Ca1 In1 Zn2 [#51] by r²SCAN → imaginary part of the interband dielectric function at 3 eV 11, imaginary part of the interband dielectric function at 5 eV 4.4
Ag2TcO2F4 [C2/m] by HSE → magnitude of the largest Tc magnetic moment within atomic spheres 0.59 μB
B2 Co5 Mn1 Sc2 [#127] by r²SCAN → (ρλ)_max (worst transport axis) 58.3 ×10⁻¹⁶ Ω m²
Mg6HfS8 [Fm-3m] by r²SCAN → elastic stiffness constant C11 126 GPa, elastic stiffness constant C12 39.8 GPa, elastic stiffness constant C44 49.6 GPa
AgAuZn2 [Cm] by r²SCAN → PDOS(E_F) of silver 4d orbitals per eV per atom of Ag 0.032, PDOS(E_F) of gold 5d orbitals per eV per atom of Au 0.054, PDOS(E_F) of zinc 3d orbitals per eV per atom of Zn 0.005
Al1 Cu7 Zn4 [#2] by r²SCAN → mean atomic volume 12.3 Å3/atom
Cs3 Pu3 Sb1 Se8 [#166] by r2SCAN+rVV10 → PDOS(E_F) of plutonium 6d orbitals per eV per atom of Pu 0.041, PDOS(E_F) of plutonium 5f orbitals per eV per atom of Pu 3.05, PDOS(E_F) of antimony 5s orbitals per eV per atom of Sb 0.024, PDOS(E_F) of antimony 5p orbitals per eV per atom of Sb 0.003, PDOS(E_F) of selenium 4p orbitals per eV per atom of Se 0.049
C6H13NO2 [P1] by r2SCAN+rVV10 → mean atomic volume 7.6 Å3/atom; vs experiment: volume 8.07 Å³/atom (150 K, diffraction)
Ag2 F11 La1 [#72] by r²SCAN → mean atomic volume 16.3 Å3/atom
K1 P3 Zn4 [#166] by r²SCAN → K 3p PDOS per atom integrated over occupied states 6.0, occupied K 3p band centre relative to the VBM -14.69 eV, Zn 3d PDOS per atom integrated over occupied states 10, occupied Zn 3d band centre relative to the VBM -7.43 eV, P 3p PDOS per atom integrated over occupied states 4.8, occupied P 3p band centre relative to the VBM -2.96 eV
Ag1 Zr2 [#129] by r²SCAN → main component V_zz of the EFG tensor at Ag -4.36 ×10²¹ V/m², asymmetry parameter of the electric field gradient at Ag 0.00
Bi6 O20 P4 Pb1 [#2] by r²SCAN → energy separation ΔE to the next valence band 0.03 eV
Ba3Ga2Sn4 [C2/m] by r²SCAN (remark: metallic, and in good metals electrons carry most of the heat) → B/G 1.42, longitudinal elastic wave velocity (v_l) 3.62 km/s, shear sound velocity 2.18 km/s, Debye sound velocity v_D 2.41 km/s, Θ_D 223 K, theoretical minimum κ_L 0.43 W m-1 K-1
Bi1 Li6 Sb1 [#166] by r²SCAN → Sb 5p PDOS per atom integrated over occupied states 4.8, occupied Sb 5p band centre relative to the VBM -2.11 eV
Se1 Si1 Y2 [#15] by r²SCAN → nearest-neighbour bond length d(Y–Si) 2.86 angstrom, nearest-neighbour bond length d(Y–Se) 2.94 angstrom
Ni1 Ru1 Sc1 Zn1 [#47] by r²SCAN → 450 nm reflectance 48 %, 550 nm reflectance 55 %, 633 nm reflectance 59 %, 650 nm reflectance 60 %
Ac1 O6 Rb3 Sb2 [#164] by r²SCAN → average Bader volume of Rb 26.6 Å³, average Bader volume of Ac 21.6 Å³, average Bader volume of Sb 28.7 Å³, average Bader volume of O 18.0 Å³
Ta5VMo4 [P4/mmm] by r²SCAN → PDOS(E_F) of tantalum 5d orbitals per eV per atom of Ta 0.52, PDOS(E_F) of vanadium 3d orbitals per eV per atom of V 1.16, PDOS(E_F) of molybdenum 4d orbitals per eV per atom of Mo 0.64
Au1 Hf1 Pd6 [#123] by r²SCAN → modulus of rigidity 59.2 GPa, Young's modulus 160 GPa, negative ratio of transverse to axial strain 0.35, crystal density 13.4 g cm⁻³, modulus of hydrostatic compression 183 GPa, universal anisotropy index A^U 1.4
Ac1 I6 Na2 Rb1 [#146] by r2SCAN+rVV10 → main component V_zz of the EFG tensor at Rb 1.72 ×10²¹ V/m², asymmetry parameter of the electric field gradient at Rb 0.00, Rb quadrupolar coupling magnitude 5.54 MHz, max. NQR freq. (Rb) 2.77 MHz, main component V_zz of the EFG tensor at Ac 2.23 ×10²¹ V/m², asymmetry parameter of the electric field gradient at Ac 0.00
In1 Mg1 Sn1 [#107] by r²SCAN → 450 nm reflectance 87 %, 550 nm reflectance 88 %, 633 nm reflectance 88 %, 650 nm reflectance 88 %
Ag2 Pd3 Y2 [#12] by r²SCAN → compression modulus 102 GPa
Au1 In1 [#63] by r²SCAN → imaginary part of the interband dielectric function at 0.5 eV 44, imaginary part of the interband dielectric function at 0.75 eV 51, imaginary part of the interband dielectric function at 1 eV 63, imaginary part of the interband dielectric function at 1.25 eV 46, imaginary part of the interband dielectric function at 1.5 eV 33, imaginary part of the interband dielectric function at 2 eV 22
Cl3 Ge1 H3 S1 [#8] by r²SCAN → r²SCAN energy gap without spin-orbit interaction 2.32 eV
Ir3 Ru3 V2 [#6] by r²SCAN → avg. Im ε_inter for λ from 800 to 2500 nm 56
Bi2Fe2Ga2O9 [Pbam] by r2SCAN+U → compression modulus 95 GPa
Sn3 Sr2 [#127] by r²SCAN → bare conduction-electron plasma energy E_p 3.76 eV, minimum principal-axis bare plasma energy ħω_p,min 3.02 eV, lowest-energy plasmon 11.35 eV, −ε′/ε″ (633 nm) 0.31, absorptance averaged over the solar spectrum in the opaque limit 45 %, daylight transmittance of a 10 nm film 31 %
C12H8N2O4S3 [#2] by r2SCAN+rVV10 → energy above hull (E_hull) 446 meV per atom, energy of cohesion 4.91 eV/atom, crystal density 1.75 g cm⁻³
Ba1 In1 Pd1 Si2 [#107] by r²SCAN → main component V_zz of the EFG tensor at Ba 1.28 ×10²¹ V/m², asymmetry parameter of the electric field gradient at Ba 0.00, Ba quadrupolar coupling magnitude 7.29 MHz, max. NQR freq. (Ba) 3.64 MHz, main component V_zz of the EFG tensor at In -7.44 ×10²¹ V/m², asymmetry parameter of the electric field gradient at In 0.00
In1 Mg1 Pd2 [#225] by r²SCAN → modulus of rigidity 36.1 GPa, Young's modulus 98.7 GPa, negative ratio of transverse to axial strain 0.37, crystal density 8.81 g cm⁻³, modulus of hydrostatic compression 123 GPa, universal anisotropy index A^U 3.9
Ga2 In2 Pd3 [#71] by r²SCAN → real permittivity ε′ at 633 nm -5.0, ε_2 at 633 nm 21
Ag3 Al1 Ca1 [#194] by r²SCAN → energy width ΔE of the hyperbolic window 0.00 eV, avg. Im ε_inter for λ from 800 to 2500 nm 45